Crystal; Space group; System; Method; Remark; Result; expt.
BeCo; No. 221; point defect Cu(Be), substitution level 1/16; r2SCAN; -; energy of substitution 1.73 eV; -
CdSSeZn (11-20); No. 160; thickness t = 8.2 Å; PBEsol+D3(BJ); doubtful: it includes the strain energy of another functional's geometry; surface energy σ 0.50 J m-2; -
ZrNb2Mo3C6; P2/m; -; PBE; -; computed band gap 0.00 eV; -
BSb; -; film with its surfaces parallel to the (110) planes, thickness ≈ 8 Å, N substituted for the outermost Sb; PBE; -; workfunction 5.39 eV; -
3R-MoS2; R3m; sheet, 1 layer; LDA; -; valence band maximum below the vacuum level 6.03 eV; MoS2 (2H monolayer, P63/mmc): ionisation energy 6.02 eV (monolayer, UPS)
AgCu₂Sn₂ (100); No. 12; thickness t = 7.7 Å; PBEsol; -; workfunction 4.30 eV; -
AuTl2; I4/mcm; -; PBE; -; DOS within ~0.2 eV of EF 0.397 states/eV per atom; -
CN₄Si₂ (100); No. 41; thickness t = 11.1 Å; PBE; -; E_vac − E_CBM 2.83 eV; -
Cs2Pb2Cl3IBr2; Pmm2; -; PBEsol; -; E_form -1.42 eV atom⁻¹; -
Mo₃S₄Se₄Ti; No. 25; neutral point defect V(Mo) (site 1 of 3), 24-atom supercell, elemental reference states; SevenNet-l3i5 (machine-learned potential); doubtful: it includes the strain energy of another functional's geometry; defect formation enthalpy ΔHf 3.25 eV; -
rhombohedral BaTiO3; R3m; -; PBEsol0; -; computed band gap 4.73 eV; BaTiO3 (perovskite, P4mm): band gap 3.3 eV (approximate)
Cu2InAlO4; P-3m1; -; HSE06; -; computed band gap 2.13 eV; -